Calculated properties

- Cs3LaBi2O6 (#164): r2SCAN+rVV10 mean atomic volume 23.5 Å³/atom
- wurtzite MgSe (P63mc): r2SCAN+rVV10 mean atomic volume 26.1 Å³/atom
- Mg4Fe3GaO4(BO3)4 (#6): r2SCAN+U mean atomic volume 9.6 Å³/atom
- Zr2Zn3Al (#166): r²SCAN mean atomic volume 16.8 Å³/atom
- brüggenite (Ca(IO3)2·H2O): r2SCAN0 mean atomic volume 13.1 Å³/atom; vs experiment: volume = 13.27 Å³/atom (diffraction)
- AgMnVO4 (#62): r2SCAN+U mean atomic volume 12.5 Å³/atom
- Sc5Ni2 (#15): r²SCAN mean atomic volume 20.1 Å³/atom
- KPbIO6 (P312): HSE mean atomic volume 16.9 Å³/atom
- Ta3MoSe8 (#6): optB86b-vdW mean atomic volume 21.5 Å³/atom
- Zr5O2 (C2/m): r²SCAN mean atomic volume 17.1 Å³/atom
- BeHCl (#36): HSE06+D3 mean atomic volume 13.9 Å³/atom
- AgAlSeS (Cc): HSE06+D3 mean atomic volume 22.0 Å³/atom